In (#225) was studied in revPBE, where its density of states N(E) averaged over approximately E_F ± 0.2 eV equals 0.495 states/eV per atom. Within MACE-MPA-0 (machine-learned potential), Ba3P (#193) is found to have a B_0 of 7 GPa. LiC (#71) (-1.2% biaxial strain parallel to (001)) was studied in HSE06@PBE, where its calculated band gap equals 4.43 eV. Within LDA, ordered VTa0.5Nb0.5S4 (#12) is found to have a crystal density of 5.173 g/cm3, an avg. NN distance r_NN of 2.324 angstrom, a lattice parameter along the a axis of 10.56 angstrom, a unit cell dimension b of 6.387 angstrom, a lattice constant c of 6.016 angstrom and a β (conventional cell) of 90.37 °. rock-salt CaS (#225) (-1.2% biaxial strain parallel to (111)) was studied in PBE (remark: without LO-TO splitting), where its maximum zone-center phonon frequency (no LO-TO splitting) equals 224 1/cm. When unstrained CaS (Fm-3m) is measured, the highest zone-centre phonon is 229 cm⁻¹ (single crystal, infrared reflection). Within r2SCAN, K3SbS4 (#217) is found to have a calculated minimum direct band gap of 2.727 eV. SnSi6C7 (#160) (uniaxial strain ∥ [11-20]: +1.5%) was studied in PBE, where its volume equals 11.4 A^3/atom. LiCu3Al4O8 (#5) (-1.5% biaxial strain parallel to (010)) was studied in r2SCAN, where its calculated band gap equals 1.61 eV. Ca2Pb3Sn3 (#115) ((001) in-plane biaxial strain of +1.5%, no out-of-plane cell relaxation) was studied in PBEsol (remark: doubtful), where its density of states N(E) averaged over approximately E_F ± 0.2 eV equals 0.446 states/eV per atom. AgBiO2 (#12) was studied in HSE06@PBE, where its calculated minimum direct band gap equals 3.013 eV. Within BLYP, FeCo3 (#65) (uniaxial strain ∥ [001]: +2.25%) is found to have a density of states N(E) averaged over approximately E_F ± 0.2 eV of 1.108 states/eV per atom, a Fermi velocity averaged over the Fermi surface of 2.872 10⁵ m/s, a spin polarization ratio near the Fermi energy of -72.98 %, a largest local spin magnetic moment μ_spin of 2.580 Bohr magnetons, a strain energy of 2.842 meV atom⁻¹ and a uniaxial stress (tension positive) of 3.107 GPa. Within PBEsol, ordered Hf0.5Zr0.5WO4 (#21) is found to have a volume of 12.5 A^3/atom. Within PBE+D3(BJ), Mo3ReS8 (Pmm2) (+3% uniaxial strain along [100], other dimensions held) (remark: doubtful) is found to have a density of states N(E) averaged over approximately E_F ± 0.4 eV of 0.273 states/eV per atom. SiH (#164) (-1% biaxial strain parallel to (0001)) was studied in r2SCAN+D3(BJ) (remark: without LO-TO splitting), where its maximum zone-center phonon frequency (no LO-TO splitting) equals 2203 1/cm. GaY3N4 (#215) was studied in PBE, where its E_form equals -1.06 eV atom⁻¹. Within PBEsol, Ga3AsSb2 (#119) (-1.5% biaxial strain parallel to (001)) (remark: doubtful) is found to have a strain energy of 3.744 meV atom⁻¹.